DFT results

Within PBEsol, Mo₆MnFeAl₄C₄ [Cm] (+0.8% uniaxial deformation along [010]) is found to have an electronic DOS in a window of about ±0.4 eV centered on the Fermi energy of 0.547 states/eV per atom, a spin polarisation near the Fermi level of -18.75 %, a maximum local spin moment of 1.561 Bohr magnetons, an energy relative to the unstrained structure of 0.668 meV per atom and an applied uniaxial stress (σ > 0 for tension) of 2.212 GPa.

Cu9In2Ge [P4/mmm] (+2% biaxial strain in the (110) plane, other dimensions held) was studied in optB88-vdW, where its electronic DOS in a window of about ±0.4 eV centered on the Fermi energy equals 0.316 states/eV per atom.

Cr₄Al₁₁ [P1̄] (external pressure of 8 GPa) was studied in PBEsol (remark: doubtful: the cells may differ in a second way, such as a distortion that only some of them made, so their differences needn't come from the stated change), where its electronic DOS in a window of about ±0.4 eV centered on the Fermi energy equals 0.520 states/eV per atom and its maximum local spin moment equals 0.000 Bohr magnetons.

Mg₂CdSnSe₄ [Pmm2] was studied in HSE06, where its electronic DOS in a window of about ±0.4 eV centered on the Fermi energy equals 0.055 states/eV per atom.

Within r2SCAN, TaNb₃Fe₈ [R3m] (spin polarisation off) is found to have an electronic DOS in a window of about ±0.4 eV centered on the Fermi energy of 1.487 states/eV per atom and an energy relative to the ferromagnetically initialized state of 433.8 meV per Fe atom.

Within r2SCAN, RhSn2 [Pnma] (+5.4% shear strain between [001] and [100]) is found to have an electronic DOS in a window of about ±0.4 eV centered on the Fermi energy of 0.446 states/eV per atom, an energy relative to the unstrained structure of 7.760 meV per atom and a shear stress τ of 2.173 GPa.

Hf5Si3 [P63/mcm] was studied in AM05, where its electronic DOS in a window of about ±0.4 eV centered on the Fermi energy equals 0.484 states/eV per atom.

BaMg6Ag4 [P-6m2] (+6.75% shear strain between [11-20] and [0001]) was studied in mBEEF, where its electronic DOS in a window of about ±0.4 eV centered on the Fermi energy equals 0.508 states/eV per atom.

Within BEEF-vdW, ZrTiTe₆ [P1̄] is found to have an electronic DOS in a window of about ±0.4 eV centered on the Fermi energy of 0.350 states/eV per atom.

Y₈AsP₃Sb₄ [I4/mmm] was studied in r2SCAN, where its electronic DOS in a window of about ±0.4 eV centered on the Fermi energy equals 0.095 states/eV per atom.

U3As4 [I-43d] was studied in HSEsol, where its electronic DOS in a window of about ±0.4 eV centered on the Fermi energy equals 0.387 states/eV per atom, its spin polarisation near the Fermi level equals 85.18 % and its maximum local spin moment equals 1.990 Bohr magnetons. Measurements on it find an ordered moment of 1.85 μB (single crystal, for U, 4 K, magnetisation along the [111] easy axis).

B7N5P2 [R3m] (+0.75% biaxial strain in the (11-20) plane) was studied in PBEsol, where its electronic DOS in a window of about ±0.4 eV centered on the Fermi energy equals 0.073 states/eV per atom, its energy relative to the unstrained structure equals 1.780 meV per atom and its average of the two in-plane principal stresses (tension taken as positive) equals 5.338 GPa.